First-principles data

With revPBE, we obtain for L21 SnCuRh2 a lattice constant a of 6.249 Å. In experiments on it, a = 6.146 Å (L21 Heusler, powder, 298 K).

With RPBE, we obtain for full-Heusler InMnCu2 a lattice constant a of 6.288 Å. In the lab, InMnCu2 (Fm-3m) shows a = 6.206 Å (L21, 298 K).

With PBE+D3, we obtain for full-Heusler SnVFe2 a lattice constant a of 5.946 Å. Experimentally, it has a = 5.959 Å (diffraction).

Calculations on spinel trinickel tetrasulfide with optB86b-vdW yield a lattice constant a of 9.402 Å. In the lab, it shows a = 9.48 Å.

With BEEF-vdW, we obtain for fcc metallic lead a lattice constant a of 5.105 Å. Experimentally, Pb (Fm-3m) has a = 4.949 Å (293 K).

Calculations on SiP2O7 in Pa-3 with PBE+D3 yield a lattice constant a of 7.692 Å. Experiment gives it a = 7.46 Å (cubic high-temperature form, X-ray powder diffraction).

With revPBE+D3, we obtain for tetragonal AuCsCl3 perovskite a lattice constant a of 7.496 Å and a lattice constant c of 11.054 Å. In the lab, it shows a = 7.51, c = 10.89 Å (K7_6).

Calculations on cubic aluminum arsenide with DFT-PBE yield a lattice constant a of 5.726 Å. When it is measured, a = 5.66 Å (zincblende, 291 K).